At the N12 level, a freestanding sheet of In₇GaSe₈ (Cm, No. 8) (2 layers thick) shows a calculated min. direct gap of 1.118 eV.

According to GLLB-SC, the BeCdSe₂(100) surface (Pna2₁, No. 33) (t_film = 13.5 Å) has a calculated min. direct gap of 3.334 eV.

According to HSE12, the (110) surface of Mg3Pb4Se7 (C2/m) (8.0 Å film) has a calculated min. direct gap of 2.742 eV.

Measurements on bulk Mg3N2 (anti-bixbyite, Ia-3) find a band gap of 2.8 eV. According to r2SCAN+D3(BJ), the Mg₃N₂(112̄0) surface (R3̄c, No. 167) (t_film = 8.1 Å) has a calculated min. direct gap of 0.751 eV.

According to HISS, CaHOF (Pmn2₁, No. 31) has a calculated min. direct gap of 7.910 eV.

According to r2SCAN, the Rb₂CdSnTe₄(100) surface (I4̄2m, No. 121) (t_film = 13.1 Å) has a calculated min. direct gap of 1.450 eV.

At the LDA level, the KTlCl₂(110) surface (Fm3̄m, No. 225) (t_film = 8.0 Å) shows a calculated min. direct gap of 3.110 eV.

As measured, bulk Ag2CdGeS4 (Pna21) has a band gap of 2.32 eV (UV/vis/NIR diffuse reflectance). According to HSE12, the Ag₂CdGeS₄(100) surface (I4̄2m, No. 121) (t_film = 8.4 Å) has a calculated min. direct gap of 1.926 eV.

At the HSE06 level, the Ba₂SnTe₃(112̄0) surface (P3̄m1, No. 164) (t_film = 9.5 Å) shows a calculated min. direct gap of 2.054 eV.

At the r2SCAN+D3(BJ)-ATM level, a freestanding sheet of Al₃B₅N₅P₃ (Cm, No. 8) (2 layers thick) (remark: doubtful: the cell may not be fully relaxed) shows a calculated min. direct gap of 2.212 eV.

At the HSE06 level, a (111)-cut slab of Rb₂ZrBr₆ (around 12 Å in thickness, indices relative to the ordered structure's axes, outermost Rb exchanged for K) shows a calculated min. direct gap of 3.953 eV.

According to HSE06, IrBiS (Pca2₁, No. 29) has a calculated min. direct gap of 1.689 eV and a hole eff. mass (directional harmonic avg.) of 0.390 m_e.

According to HISS, the InGa₂Sb₃(010) surface (Cmc2₁, No. 36) (t_film = 11.4 Å) has a calculated min. direct gap of 1.289 eV.

At the HISS level, the (11-20) surface of NaYTl2Cl6 (R-3) (11.3 Å film) shows a calculated min. direct gap of 5.178 eV.

When bulk YTaN2O (alloy, Pnma) is measured, the band gap is 2.1 eV (diffuse reflectance). According to HISS, the YTaN₂O(110) surface (Pmc2₁, No. 26) (t_film = 9.0 Å) has a calculated min. direct gap of 3.272 eV.

According to HSE06, the (101) surface of AgTaO3 (P4/mbm) (9.6 Å film) has a calculated min. direct gap of 3.618 eV.